Simulation summary

## Al$_{2}$LaLuO$_{6}$ [P4/mmm]
LAK results
calculated electronic band gap: 3.84 eV

## AlCs$_{2}$I$_{6}$Li [P4/mmm]
GGA-PBEsol results
V/N: 38.2 Å³/atom

## Pt7Ni [P2/m], +2% biaxial strain in the (001) plane, other dimensions held
MACE-MPA-0 (machine-learned potential) results
strain energy E$_{s}$: 19.08 meV/atom
avg. in-plane stress (+ = tension): 9.451 GPa

## KSScTe [R3m]
GGA-PBE results
bulk modulus K: 39 GPa

## CRu$_{4}$Si$_{3}$ [R3]
PET-OMAD-S (machine-learned potential) results
bulk modulus K: 219 GPa

## KNaCo4Se4 [C2/m]
GGA-PBE results
remark: doubtful
net spin moment: 0.41 μB per atom

## MoSSe [Cm], biaxially strained by +1.5% in the (100) plane, cell otherwise fixed
vdW-DF2 results
electron effective mass: 0.71 m0

## CIn [P6$_{3}$/mmc]
vdW-DF2 results
remark: doubtful: it relaxed to a cell whose proportions differ from the given one's by over 8%
formation energy: 1.29 eV per atom

## AlGa$_{2}$InO$_{6}$ [R3]
MACE-MPA-0 (machine-learned potential) results
V/N: 10.4 Å³/atom

## B$_{2}$C$_{2}$La [P4/mbm]
GGA-PBE results
V/N: 11.6 Å³/atom
experiment: volume 11.55 Å³/atom (diffraction)

## Ru3Al [Fm-3m]
LDA results
DOS within ~0.2 eV of E$_{F}$: 1.251 states/eV per atom
mean Fermi velocity ⟨v$_{F}$⟩: 1.795 10⁵ m/s
Hill shear modulus: 35.29 GPa
VRH-averaged elastic modulus E: 101.6 GPa
C$_{11}$: 286.8 GPa
C$_{12}$: 278.8 GPa

## N$_{2}$TiZr [P$\bar{6}$m2], +1.5% biaxial strain parallel to (0001)
PET-MAD-S 1.6 (machine-learned potential) results
lowest ω$_{opt}$(Γ) (< 0 if imaginary): 197.5 cm⁻¹